Within PBEsol, the PSnSr (100) surface (P4/nmm) (6.5 Å slab) is found to have a work function Φ of 3.34 eV. Within LDA, the ordered Ta₀.₅Nb₀.₅As₀.₅P₀.₅ (100) surface (Imm2) (6.7 Å slab) is found to have a work function Φ of 4.88 eV. The (100) surface of AgCuIn4 (I422) (10.2 Å film) was studied in r2SCAN, where its work function Φ equals 4.07 eV. the BNiPd (100) surface (Pmn2₁) (6.1 Å slab) was studied in LDA, where its work function Φ equals 5.23 eV. Within RPBE, the ordered Hf₀.₂₅Zr₀.₇₅ (11-20) surface (P-6m2) (6.4 Å slab) is found to have a work function Φ of 3.12 eV. Within LDA, the NbO₄W (100) surface (Cmmm) (7.0 Å slab) is found to have a work function Φ of 5.44 eV. A slab cut parallel to the (001) plane of BiSn (approximately 10 Å thick) was studied in LDA, where its work function Φ equals 4.37 eV. Measurements on PdSe2 (puckered pentagonal layered, Pbca) find a work function of 4.88 eV (film, 20 layers, Kelvin probe force microscopy). The (001) surface of PdSe2 (Pa-3) (6.2 Å film) was studied in PBE, where its work function Φ equals 5.11 eV.